First-principles data

crystal; space group; case; functional; result; measured
TaCo3; P63/mmc; -; r2SCAN meta-GGA; volume 11.9 Å³/atom; TaCo3 (Pm-3m): volume 12.36 Å³/atom (diffraction)
Pb2Ta2O7(0001) slab; R-3m; -; r2SCAN meta-GGA; surface energy per unit area 0.30 J m⁻²; -
ordered Cd0.5Zn0.5Te; I-42d; -; r2SCAN meta-GGA; calculated energy gap 1.42 eV; -
CuAu-ordered InGaSb2; P-4m2; -; HSE06 hybrid DFT; "calculated minimum direct energy gap 0.39 eV; calculated SOC-corrected band gap 0.13 eV"; Ga0.5In0.5Sb (alloy, F-43m): band gap 0.34 eV, band gap 0.43 eV
HfFeSn; F-43m; species: As Ge Sb; r2SCAN meta-GGA; "energy given off on taking up solid As 1.92 eV per As atom; first-step arsenic uptake by weight of starting material 3.2 %; reaction energy with solid Ge, positive when exothermic 1.3 eV per Ge atom; first-step germanium uptake by weight of starting material 3.1 %; energy given off on taking up solid Sb 0.46 eV per Sb atom; first-step antimony uptake by weight of starting material 6.5 %"; -
Mg3Ni2(221) slab; P4132; treated as non-magnetic; r2SCAN meta-GGA; surface energy per unit area 1.14 J m⁻²; -
ordered In0.5Ga0.5S; C2/c; -; HSE06 hybrid DFT; calculated energy gap 1.98 eV; -
Li2SrCaMgSiN4; P21/m; -; HSEsol; "calculated minimum direct energy gap 3.22 eV; calculated SOC-corrected band gap 2.85 eV; density 3.52 g cm⁻³; energy above the lowest-energy combination of other phases 54 meV per atom"; -
Zr2TiGe2C2(0001) slab; P-3m1; slab: large; the study of adsorption in BEEF-vdW (on RPBE's structures); "BEEF-vdW ensemble uncertainty in the H adsorption energy 0.12 eV; Bayesian error estimate for the OH adsorption energy (BEEF-vdW) 0.18 eV; BEEF-vdW error estimate for the adsorption energy of H relative to that of OH 0.09 eV"; -
alpha′-P4Se3(110) slab; Pnma; -; r²SCAN+rVV10; surface energy per unit area 0.16 J m⁻²; -
ordered In0.5Ga0.5F2; Cc; -; DD-r²SCANH with spin-orbit coupling; Eg^dir − Eg (DD-r2SCANH) 0.00 eV; -
Sr10GaGe5; I422; -; r2SCAN meta-GGA; formation energy from the elements -0.60 eV atom⁻¹; -